Simulation summary

DFT (r2SCAN) gives Ca2MgRhO6 in R-3, rhombohedral a magnetic moment of 0.30 μB per atom.
DFT (r2SCAN) predicts that Fe5RhPt2 in I4/mmm, tetragonal has a magnetic moment of 2.04 μB per atom.
rev-vdW-DF2+SOC gives rhenium ditelluride in P-6m2, hexagonal (in the WTe2 lattice) (remark: doubtful) a magnetic moment of 0.04 μB per atom.
optB86b-vdW gives UPtSn in P-62m, hexagonal a magnetic moment of 0.87 μB per atom.
r2SCAN+SOC gives manganese mononitride in I4/mmm, tetragonal a magnetic moment of 0.00 μB per atom.
DFT (PBEsol) gives Pd5Ni in P-62m, hexagonal a magnetic moment of 0.45 μB per atom.
hybrid DFT (HSE06) predicts that ilmenite nickel titanium trioxide (25% unlike-species pairs, R-3 ordering) has a magnetic moment of 0.40 μB per atom. Experimentally, NiTiO3 (R-3) has a saturation moment per atom of 0.446 μB (in a saturating field, 1.5 K, pulsed-field magnetisation).
DFT (PBEsol) predicts that GdCdGa in P63/mmc, hexagonal has a magnetic moment of 2.47 μB per atom.
DFT (PBEsol) gives YCr2Ga2 in I4/mmm, tetragonal a magnetic moment of 0.00 μB per atom.
hybrid DFT (HSE06) predicts that Li2CrBr4 in C2/m, monoclinic (biaxially strained by -0.8% in the (010) plane) has a magnetic moment of 0.00 μB per atom.
r2SCAN+rVV10 predicts that C2H8MnN2O4Te2 in P21/c, monoclinic (at 8 gigapascals) has a magnetic moment of 0.26 μB per atom.
mBEEF predicts that CrSO4 in C2/c, monoclinic has a magnetic moment of 0.67 μB per atom.
DFT (r2SCAN) predicts that NbCo3Ge2 in P63/mmc has a magnetic moment of 0.08 μB per atom.
PBEsol+SOC gives cubic Laves phase TaCo2 a magnetic moment of 0.22 μB per atom.
mBEEF gives manganese distannide in I4/mcm, tetragonal a magnetic moment of 1.15 μB per atom.
hybrid DFT (HSE06) predicts that ZrMnPd6 in P4/mmm, tetragonal has a magnetic moment of 0.59 μB per atom.
HSEsol gives VPt2Te6 in P-3m1 a magnetic moment of 0.19 μB per atom.
WC gives Co2Pt3Pd2 in C2/m, monoclinic (ferromagnetic (010) planes stacked antiferromagnetically) a magnetic moment of 0.00 μB per atom.
AM05 gives Ti2Cu3 in P4/nmm a magnetic moment of 0.06 μB per atom.
CAM-B3LYP predicts that CsVAs2O7 in C2 (+1.5% biaxial strain in the (010) plane) has a magnetic moment of 0.18 μB per atom.
DFT (r2SCAN) gives Rb2CaMn2Te4 in C2/m, monoclinic a magnetic moment of 0.00 μB per atom.
rSCAN predicts that LaRu2FeO6 in R3, rhombohedral has a magnetic moment of 0.48 μB per atom.
LAK gives TaFe6Cd in P4/mmm (on the lattice of TaFe6Ga) a magnetic moment of 1.60 μB per atom.
hybrid DFT (HSE06) predicts that CaInVF6 in P312 (+2% uniaxial strain along [0001]) has a magnetic moment of 0.22 μB per atom.
DFT (r2SCAN) gives Rb2AgCrI6 in P-3m1, trigonal (ferromagnetic (0001) planes stacked antiferromagnetically) a magnetic moment of 0.00 μB per atom.
hybrid DFT (HSE06) gives H2NiO2 in P-3m1, trigonal a magnetic moment of 0.40 μB per atom.
MS1 predicts that MnAs2O6 in P-31m, trigonal (parallel spins) has a magnetic moment of 0.56 μB per atom.
DFT-LDA gives MnSeTe in P3m1, trigonal a magnetic moment of 0.72 μB per atom.
DFT-LDA predicts that lithium iron dioxide in I41/amd, tetragonal (parallel spins) (remark: doubtful) has a magnetic moment of 0.68 μB per atom.
DFT (r2SCAN) predicts that Fe5BGe2 in I4/mcm, tetragonal (biaxially strained by +3% in the (100) plane) has a magnetic moment of 1.44 μB per atom.
DFT (PBEsol) gives Cu3Co4Si in I4/mmm a magnetic moment of 0.40 μB per atom.
rVV10 predicts that FeV2TeO5 in Cm has a magnetic moment of 0.42 μB per atom.